DFT results

AgZn2GaSe4 (Pm), germanium on the gallium site, 1 out of 4 / r2SCAN50 (remark: doubtful) / calculated max. energy gap near EF: 2.307 eV
CsKAgSb (P21/m), Bi substituting for Sb, 1 in 8 / DFT-LDA / calculated max. energy gap near EF: 1.046 eV / calculated E_gap (HOMO-LUMO): 1.046 eV
Ga3Al4N7 (R-3m), zinc on the aluminum site (site 2 of 2), Zn doping level: 25% / r2SCANh (remark: doubtful: the moment doesn't fit the electron count, so bands are partly filled on this k-mesh) / calculated max. energy gap near EF: 2.530 eV / calculated E_gap (HOMO-LUMO): 0.000 eV / total magnetic moment per cell: 0.750 μ_B / largest local spin magnetic moment μ_spin: 0.391 μ_B
CsSrN9 (C2/c), sulfur on the nitrogen site (site 2 of 5), 1 out of 36 / GAM / calculated max. energy gap near EF: 1.150 eV / calculated E_gap (HOMO-LUMO): 1.150 eV
In3Ga2Sb5 (Cm) / r2SCANh / calculated max. energy gap near EF: 0.437 eV / calculated E_gap (HOMO-LUMO): 0.437 eV
ilmenite-type calcium tin oxide, silicon on the tin site, 1 out of 8 / DD-r2SCANH / calculated max. energy gap near EF: 6.072 eV / calculated E_gap (HOMO-LUMO): 6.072 eV; vs expt.: undoped CaSnO3 (R-3): band gap 4.4 eV (powder, optical absorption)
Na4LiI5 (R-3m), neutral I vacancy (site 2 of 3), 30-atom cell / r2SCAN meta-GGA / calculated max. energy gap near EF: 2.814 eV / calculated E_gap (HOMO-LUMO): 0.363 eV
molybdenum oxytrichloride (P21/c), neutral vacancy on the oxygen sublattice, supercell of 40 atoms / r2SCAN meta-GGA / calculated max. energy gap near EF: 0.839 eV / calculated E_gap (HOMO-LUMO): 0.839 eV
K3AuSe2 (R-3c) / HSE06 hybrid DFT / calculated max. energy gap near EF: 3.064 eV / calculated E_gap (HOMO-LUMO): 3.064 eV
orthorhombic antiperovskite Sr3SiO, phosphorus on the oxygen site, P doping level: 25% / HSE06 hybrid DFT (remark: doubtful) / calculated max. energy gap near EF: 1.083 eV / total magnetic moment per cell: 0.000 μ_B / largest local spin magnetic moment μ_spin: 0.000 μ_B; vs expt.: undoped Sr3SiO (Pnma): band gap 0.84 eV (powder, diffuse reflectance)
CrMnO4 (Cmcm) / HSEsol (remark: not the ground state) / calculated max. energy gap near EF: 1.633 eV / calculated E_gap (HOMO-LUMO): 1.633 eV / largest local spin magnetic moment μ_spin: 4.281 μ_B
CsGeBrI2 (P1), Se substituting for I, 1 in 14 / r2SCAN meta-GGA / calculated max. energy gap near EF: 1.053 eV / calculated E_gap (HOMO-LUMO): 0.000 eV
Sr2TlSbO6 (R-3), neutral hydrogen interstitial, supercell of 30 atoms / DFT-LDA / calculated max. energy gap near EF: 1.044 eV / calculated E_gap (HOMO-LUMO): 0.000 eV
KPbP (P63mc), C substituting for P, 12.5% C / HISS / calculated max. energy gap near EF: 0.631 eV / calculated E_gap (HOMO-LUMO): 0.631 eV / total magnetic moment per cell: 1 μ_B / largest local spin magnetic moment μ_spin: 0.598 μ_B
ordered In0.5Al0.5P (Pm), silicon on the phosphorus site (site 1 of 6), 1 out of 12 / HSE06 hybrid DFT / calculated max. energy gap near EF: 1.432 eV / calculated E_gap (HOMO-LUMO): 0.000 eV; vs expt.: In0.5Al0.5P (zincblende random alloy, F-43m): smallest direct gap 2.6 eV (film, low-temperature optical absorption)
SrRhO6I (P312), neutral Rh interstitial, 27-atom cell / HSE06 hybrid DFT / calculated max. energy gap near EF: 2.077 eV / calculated E_gap (HOMO-LUMO): 0.000 eV / total magnetic moment per cell: 1 μ_B / largest local spin magnetic moment μ_spin: 0.110 μ_B